In experiments on LiCl (Fm-3m), the highest zone-centre phonon is 201 cm⁻¹ (film, far-infrared transmission). When rock-salt LiCl (space group Fm-3m) (+2% uniaxial strain along [111], other dimensions held) is calculated with GGA-PBE (remark: without LO-TO splitting), the top zone-centre optical mode is 165 1/cm.

When Co3NiRuSi10 (space group Cm) (-1% [010] uniaxial strain) is calculated with r²SCAN, the distance from Ru to its farthest first-shell neighbor is 2.442 Å and the average Poisson strain is 0.356 %.

When O4TiV (space group Pmn2_1) (+1.5% equibiaxial strain in (001), other strain components zero) is calculated with GGA-PBEsol, the average DOS within approximately ±0.4 eV of the Fermi level is 0.354 states/eV per atom, the spin polarization ratio near the Fermi energy is 90.23 %, the largest atomic spin magnetic moment is 0.780 μ_B, the strain energy per atom is 6.898 meV atom⁻¹ and the direction-averaged in-plane stress σip (positive for tension) is 7.283 GPa.

When SSeW (space group P-6m2) (ordered, space group P-6m2, 7% unlike pairs) is calculated with PBE+D3(BJ), the volume is 19 A^3/atom.

We ran PET-OMat-S (machine-learned potential) on In6P5As (space group P3m1) and found that its B0 is 55 GPa.

We ran MACE-MPA-0 (machine-learned potential) on PdTaZnZr (space group P4mm) (remark: without LO-TO splitting) and found that its top zone-centre optical mode is 168 1/cm.

When HfMo2N4Zr (space group Cm) is calculated with GGA-PBEsol, the average DOS within approximately ±0.4 eV of the Fermi level is 0.245 states/eV per atom and the energy relative to the Pmm2 ordering with 46% unlike pairs is -170.9 meV atom⁻¹.

When Al8Cu4Lu (space group I4/mmm) (+0.5% (001) biaxial strain) is calculated with r²SCAN, the volume is 15 A^3/atom.